Calculated properties

With SevenNet-0 (machine-learned potential), we obtain for HfZrC2 (space group R-3m) (-1.2% biaxial strain in the (0001) plane) a volume per atom of 12.7 Å3/atom.
Calculations on Zn4TeSe3 (space group P-43m) with r2SCAN+D3(BJ) yield a volume per atom of 23.6 Å3/atom.
Calculations on V2S5 (space group I4/mmm) with PET-OMAD-S (machine-learned potential) yield a volume per atom of 28.2 Å3/atom.
Measurements on unstrained ZrV2 (Fd-3m) find a volume of 17.15 Å³/atom (diffraction). Calculations on C15 ZrV2 (space group Fd-3m) (-1.2% biaxial strain in the (001) plane) with r2SCAN meta-GGA yield a volume per atom of 16.5 Å3/atom.